[PBEsol+D3(BJ)] monoclinic C₂H₁₀BN (space group P2₁/c): me* = 1.69 m_e
[HLE17] cubic MgCoAl₄O₈ (space group F4̄3m): magnetic moment per atom = 0.2 μB/atom
[r²SCAN] rhombohedral Ca₂LaAg₂Ga₇ (space group R3̄m): computed band gap = 0.0 eV
[GGA-PBEsol] rhombohedral CsBrF₆ (caesium hexafluorobromate) (space group R3̄m): stiffness matrix element C33 = 28.67 GPa, stiffness matrix element C44 = 2.75 GPa, ν (Hill average) = 0.321, longitudinal sound speed in the polycrystalline material = 2.428 km/s, transverse elastic wave velocity in the polycrystal = 1.247 km/s, Debye temperature ΘD from the average sound velocity = 157.2 K
[HSE06] tetragonal Sc₂FeAlC (space group P4/mmm): density of states within about 0.2 eV of the Fermi energy = 0.341 states/eV per atom, GH = 93.01 GPa, Young's modulus (Voigt–Reuss–Hill average) = 228.1 GPa, stiffness matrix element C11 = 294.4 GPa, stiffness matrix element C12 = 15.97 GPa, stiffness matrix element C13 = 67.13 GPa
[vdW-DF-cx] CsK2F3 (space group P-3m1): bulk modulus B = 29 GPa
[BEEF-vdW] CrPt6Cu (space group P4/mmm), P4/mmm order with 33% unlike pairs (remark: doubtful: it includes the strain energy of another functional's geometry): relative energy E_rel (reference: Fm3̄m ordering) = -15.71 meV/atom
[r²SCAN] Sr2GePtO6 (space group Fm-3m): density = 7.557 g cm⁻³, average nearest-neighbor distance = 2.072 Å, lattice parameter along the a axis = 7.795 Å, mean Ge-site bond distance (CN = 6) = 1.884 Å
[GGA-PBEsol] trigonal LaHfSbO₆ (space group P312): stiffness matrix element C33 = 149.7 GPa, stiffness matrix element C44 = 57.88 GPa, median optical excitation energy = 8.450 eV, ν (Hill average) = 0.323, longitudinal sound speed in the polycrystalline material = 5.525 km/s, transverse elastic wave velocity in the polycrystal = 2.826 km/s
[SevenNet-0 (machine-learned potential)] tetragonal ordered Zr₀.₈Ti₀.₂Mg (space group P4/mmm): V/N = 21 Å³ per atom
[HSE06] Li2HAsS4 (space group P1): ΔHf = -0.6 eV/atom
[r²SCAN] RuPtAl2 (space group Pmmm), P4/mmm order with 33% unlike pairs: density of states within about 0.4 eV of the Fermi energy = 0.216 states/eV per atom, energy difference ΔE with respect to the P4/mmm arrangement having 67% dissimilar-atom pairs = 29.61 meV/atom
[PET-OMat-S (machine-learned potential)] tetragonal IrCuZnGa (space group I4̄m2), (001) plane strained biaxially by -1.2%: E_strained − E_unstrained = 1.817 meV/atom, ⟨σ∥⟩ (tension positive) = -1.842 GPa
[rev-vdW-DF2] orthorhombic Pb₃CdSe₄ (space group Amm2), under an applied pressure of 1 GPa (remark: doubtful): extinction coefficient κ (λ = 589 nm) = 2.289
[r²SCAN] CsIrF6 (space group R-3m), +1.5% uniaxial strain along [0001]: spin polarisation of the electronic states near the Fermi level = -100 %, largest local spin magnetic moment μ_spin = 1.297 μ_B, E_strained − E_unstrained = -0.003 meV/atom, uniaxial stress (+ tensile, − compressive) = 0.462 GPa
[r2SCAN+rVV10] orthorhombic VBr₂Cl (space group Ama2): V/N = 26 Å³ per atom
[optB86b-vdW] tetragonal ThFe₂Si₂ (space group I4/mmm), -3.6% strain applied along the [100] axis: density of states within about 0.2 eV of the Fermi energy = 0.642 states/eV per atom
[GGA-PBEsol] high-temperature tetragonal La₂NiO₄ (remark: not the ground state; doubtful): V/N = 13 Å³ per atom; vs experiment: volume = 13.52 Å³/atom (diffraction)
[rVV10] C44H34N2O6 (space group P-1) (remark: doubtful): hole effective mass (harmonic mean over directions) = 2.667 m_e
[LDA] tetragonal Ta₂Co₃NiSi₄ (space group P4̄m2) (remark: doubtful): density of states within about 0.2 eV of the Fermi energy = 0.569 states/eV per atom, GH = 108.4 GPa, Young's modulus (Voigt–Reuss–Hill average) = 282.7 GPa, stiffness matrix element C11 = 351.8 GPa, stiffness matrix element C12 = 180.3 GPa, stiffness matrix element C13 = 177.2 GPa
[HSE06] rhombohedral NaBrF₂ (space group R3̄m), under an applied pressure of 5 GPa: computed band gap = 2.8 eV
[LDA] GeBi2Se2Te2 (space group R-3m): V/N = 27 Å³ per atom
[r²SCAN] monoclinic AgFeI₄ (space group C2): magnetic moment per atom = 0.0 μB/atom
[r²SCAN] trigonal Mn₆CN₂ (space group P3̄1m) (remark: doubtful): bulk modulus B = 177 GPa
[GGA-PBEsol] tetragonal MgCd₂ZnSe₄ (space group P4̄2m): ΔHf = -0.7 eV/atom
[SOGGA11] monoclinic Li₃BiO₄ (space group P2/c) (remark: doubtful: it includes the strain energy of another functional's geometry): ΔHf = -1.3 eV/atom
[HSE06] orthorhombic BaCaMg₄P₄ (space group Cmme): density = 2.916 g cm⁻³, average nearest-neighbor distance = 2.703 Å, lattice parameter along the a axis = 5.881 Å, unit-cell parameter b = 13.13 Å, c-axis lattice parameter = 11.75 Å, mean P-site bond distance (CN = 4) = 2.570 Å
[OFR2] WCu7 (space group Fm-3m): density of states within about 0.2 eV of the Fermi energy = 1.016 states/eV per atom
[LDA] rhombohedral Ta₂W₃Mo₂ (space group R3̄m): density of states within about 0.2 eV of the Fermi energy = 0.415 states/eV per atom
[r²SCAN] monoclinic Cu₄Ag₂PdIn₃Sn₂ (space group Pm), +3% strain applied along the [001] axis (remark: doubtful): E_strained − E_unstrained = 2.645 meV/atom
[HISS] tetragonal SrAg₂Te₂ (space group I4/mmm): me* = 0.24 m_e
[HSEsol] trigonal V₂Sn₂S₃Se₅ (space group P3m1), without spin polarization: computed band gap = 0.0 eV